Simulation summary

Task: estimate the PBEsol result for thiospinel CuRh4FeS8.
Answer: formation enthalpy -0.52 eV atom⁻¹

In experiments on ZrS2 (P-3m1), the highest zone-centre phonon is 334 cm⁻¹ (1T trigonal, 300 K, micro-Raman spectroscopy).
Q: What does optB88-vdW give for ZrS2 [P-3m1] (remark: without LO-TO splitting)?
A: The highest phonon wavenumber at q = 0 (without LO–TO splitting) is 318 1/cm.

Task: estimate the WC result for TaHfS2Se2 [P3m1].
Answer: N(E) within ~0.2 eV of EF 0.451 states/eV per atom

Experimentally, unstrained LiCl (NaCl structure, Fm-3m) has a band gap of 9.4 eV.
Task: estimate the GW (G0W0 from LDA) result for rock-salt lithium chloride ([111] axis strained uniaxially by +1%).
Answer: calculated energy band gap 8.92 eV

Task: estimate the PBE result for MoCo2 [Fd-3m] (on the lattice of TiCo2).
Answer: mean nearest-neighbour distance 2.491 Å and average nearest-neighbor distance at the 16-coordinate Mo site 2.793 Å

Task: estimate the PBE+U result for MnZnSnO4 [Pnma].
Answer: unit cell dimension a 10.88 Å, cell length b 6.347 Å and lattice constant c 5.324 Å

Task: estimate the PBE+D3(BJ) result for Mo2SSe3 [P-3m1] (P-3m1-type order, 20% pairs of dissimilar atoms).
Answer: ρ 6.682 g/cm³, mean nearest-neighbour distance 2.486 Å, unit cell dimension a 3.244 Å and lattice constant c 25.13 Å

Task: estimate the LDA result for HgZnS2 [P3m1] (under 6 GPa pressure).
Answer: unit cell dimension a 3.794 Å, lattice constant c 32.24 Å, ρ 6.819 g/cm³, mean nearest-neighbour distance 2.314 Å, shortest Zn nearest-neighbour distance 2.234 Å and maximum first-shell bond length around zinc 2.294 Å

Task: estimate the HSE06 result for MgZn3Se4 [P3m1] (+4.5% biaxial strain in the (0001) plane).
Answer: calculated energy band gap 2.03 eV

Task: estimate the PET-MAD-S 1.6 (machine-learned potential) result for CdZn4S5 [I-4m2] (+1% biaxial strain parallel to (110)).
Answer: atomic volume 20.8 Å3/atom

Task: estimate the PBEsol result for Ni3In5Al [P3m1].
Answer: N(E) within ~0.2 eV of EF 0.430 states/eV per atom

Task: estimate the LDA result for GaB5N4P2 [Amm2] (remark: doubtful: it includes the strain energy of another functional's geometry).
Answer: formation enthalpy -0.50 eV atom⁻¹